{"formula": "rhombohedral Ga4N3As", "sg": "R3m", "xc": "GFN1-xTB (tight binding)", "atomic volume [A^3/atom]": 15.6}
{"formula": "monoclinic Zr2Se3S", "sg": "Cm", "xc": "LDA", "atomic volume [A^3/atom]": 22.8}
{"formula": "rhombohedral YSc2InN4", "sg": "R3m", "xc": "PET-MAD-S 1.6 (machine-learned potential)", "atomic volume [A^3/atom]": 12.4}
{"formula": "tetragonal WN", "sg": "I4/mmm", "case": "(001) in-plane biaxial strain of -1.2%", "xc": "LDA", "atomic volume [A^3/atom]": 11.3, "experiment": "unstrained WN (P-6m2): volume 10.23 Å³/atom (diffraction)"}
{"formula": "smithsonite (ZnCO3)", "sg": "R-3c", "case": "(0001) in-plane biaxial strain of +1.6%", "xc": "r2SCAN", "atomic volume [A^3/atom]": 9.5, "experiment": "unstrained ZnCO3 (R-3c): volume 9.39 Å³/atom (diffraction)"}
{"formula": "rhombohedral Sn2SeTe", "sg": "R-3m", "xc": "r2SCAN", "atomic volume [A^3/atom]": 29.7}
{"formula": "cubic RbBr", "sg": "Pm-3m", "xc": "PBE", "atomic volume [A^3/atom]": 37.3, "experiment": "RbBr (Fm-3m): volume 40.65 Å³/atom (diffraction)"}
{"formula": "stannite-type Cu2ZnSnSe4", "case": "at 4 GPa", "xc": "MACE-MPA-0 (machine-learned potential)", "atomic volume [A^3/atom]": 22.5, "experiment": "Cu2ZnSnSe4 (I-42m) at ambient pressure: volume 22.93 Å³/atom (diffraction)"}